DFT results

formula & space group & system & experiment & theory & remark & result \\
\hline
Hg3SeTe2 & P3m1 & - & - & PET-OMAD-S (machine-learned potential) & - & Hill-averaged shear modulus G_H 11.85 GPa; aggregate Young's modulus Y (VRH) 32.55 GPa; second-order elastic constant C11 63.53 GPa; second-order elastic constant C12 34.07 GPa; second-order elastic constant C13 30.19 GPa; second-order elastic constant C33 68.80 GPa \\
Mg2O6SiZr & R3 & - & - & DFT-PBE & - & CBM effective mass 0.95 mₑ \\
CoO6Sr2Ti & P4/mmm & +4.5% uniaxial strain along [001], other dimensions held & - & DFT-PBEsol & - & average distance from each atom to its closest neighbor 2.066 Å; shortest Sr–neighbor distance in the first coordination shell 2.687 Å; distance from strontium to the furthest atom in its first coordination sphere 2.770 Å \\
γ-silicon nitride & Fd-3m & -1.6% biaxial strain in the (001) plane & unstrained Si3N4 (P63/m): volume 10.39 Å³/atom (200 K, diffraction) & PET-OMat-S (machine-learned potential) & - & average volume per atom 8.3 Å^3/atom \\
ZrSiO4 & F-43m & - & ZrSiO4 (zircon, I41/amd): formation enthalpy -2033.4 kJ/mol (298 K) & DFT-PBE & - & formation energy per atom -2.96 eV/atom \\
WMo3Te8 & Imm2 & +1% biaxial strain in the (010) plane & - & rev-vdW-DF2 & - & average volume per atom 25.8 Å^3/atom \\
CGe3Si3Sn & Pmm2 & -1.2% biaxial strain in the (001) plane & - & GFN1-xTB (tight binding) & - & density of states N(E) averaged over approximately E_F ± 0.2 eV 0.117 states/eV per atom; strain energy per atom 2.464 meV/atom; mean biaxial stress (tension positive) -1.625 GPa \\
ClKO3 & Pnma & - & a = 13.368, b = 5.582, c = 4.65 Å (296 K, diffraction, on the paper's own axes); ClKO3 (P21/m): density 2320 kg/m³, or 2.32 g/cm³ (298 K) & DFT-PBEsol & - & a-axis lattice constant 13.33 Å; b-axis lattice constant 5.599 Å; c 4.626 Å; ρ 2.358 g/cm^3; average distance from each atom to its closest neighbor 1.758 Å \\
AuGaF4 & Cmmm & - & - & PET-MAD-S 1.6+D3(BJ) (machine-learned potential) & - & formation energy per atom -2.00 eV/atom \\
AsBiO6Ru2 & R3 & - & - & MACE-MPA-0 (machine-learned potential) & doubtful: it relaxed to a cell whose proportions differ from the given one's by over 8% & compression modulus 90 GPa \\
FeNi3 & R-3m & +1.5% biaxial strain in the (0001) plane & - & DFT-PBEsol & - & a-axis lattice constant 2.495 Å; c 24.00 Å; ρ 8.933 g/cm^3; average distance from each atom to its closest neighbor 2.463 Å; shortest Fe–neighbor distance in the first coordination shell 2.463 Å; distance from iron to the furthest atom in its first coordination sphere 2.495 Å \\
BaSrNb2O6 & P4/mmm & - & - & SCAN & doubtful & density of states N(E) averaged over approximately E_F ± 0.2 eV 0.247 states/eV per atom \\